DFT results

Compound  Space group  Case  Theory  Remark  Volume [Å3/atom]  lab value
Fe₂OF₃  Cmcm, No. 63  -  PBE  not the ground state; doubtful: the cells may be in different spin or electronic states, so their differences needn't come from the stated change  12.1  -
ScBiAl2O6  I-42m  at 5 GPa  SevenNet-0 (machine-learned potential)  -  10.0  -
CaCd2As2  P-3m1  -0.5% biaxial strain in the (0001) plane  PBEsol+D3  -  22.8  unstrained CaCd2As2 (P-3m1): volume = 23.99 Å³/atom (diffraction)
HfZrCSe  R3m  -2.4% biaxial strain in the (0001) plane  WC  -  15.6  -
Sn₂GeSi  P3m1, No. 156  1.5 GPa  GFN1-xTB (tight binding)  -  27.4  -
In₈P₅As₂Sb  R3m, No. 160  -  PET-OMat-S (machine-learned potential)  -  28.4  -
HfZr₂WCl₁₂  R3̄m, No. 166  -  LDA  -  28.3  -
ZrNbN₂  P6̄m2, No. 187  biaxially strained by +1% in the (0001) plane  MACE-MPA-0 (machine-learned potential)  -  11.6  -
NaLiTaNbO₆  R3, No. 146  biaxially strained by +2% in the (101̄0) plane  PBE  -  12.0  -
RhCo₃Pt  R3m, No. 160  -  PBEsol  -  12.3  -
RbH8InN4  P4/n  -0.75% biaxial strain in the (001) plane  PBEsol  -  11.1  -
Zn₄SeTe₃  P3m1, No. 156  -  PBE  -  28.0  -
ZrAlN  P31m, No. 157  -  PBE  -  13.7  -
Mn₆PbGe  P6̄m2, No. 187  -  PBEsol  -  12.8  -
TaVWN3  Amm2  at 3 GPa  PBEsol  -  9.6  -
Mo2F5  C2/c  -  PET-OMat-S (machine-learned potential)  not the ground state  16.9  -
InAgO  P4/mmm, No. 123  -  PBE  -  18.1  -
cubic perovskite LaScO₃  -  -  LDA  -  12.8  LaScO3 (Pnma): volume = 13.31 Å³/atom (diffraction)
alpha-Sn  -  ε_[001] = -1.6%, uniaxial  PBEsol  -  34.5  unstrained Sn (Fd-3m): volume = 34.19 Å³/atom (diffraction)
Cs2AgInCl6 double perovskite  Fm-3m  -  PBEsol  -  28.0  volume = 28.68 Å³/atom (213 K, diffraction)
perovskite-type GdRh₃B  -  ε_[001] = -1.2%, uniaxial  MACE-MPA-0 (machine-learned potential)  -  15.0  unstrained GdRh3B (Pm-3m): volume = 14.64 Å³/atom (diffraction)
TiSiC₂  P3m1, No. 156  -  PET-OMat-S+D3(BJ) (machine-learned potential)  -  11.6  -
calcite-type ScBO₃  -  -  revPBE  -  10.5  volume = 9.93 Å³/atom (diffraction)
V₆FeAu  Pm3̄, No. 200  -  PBE  -  13.5  -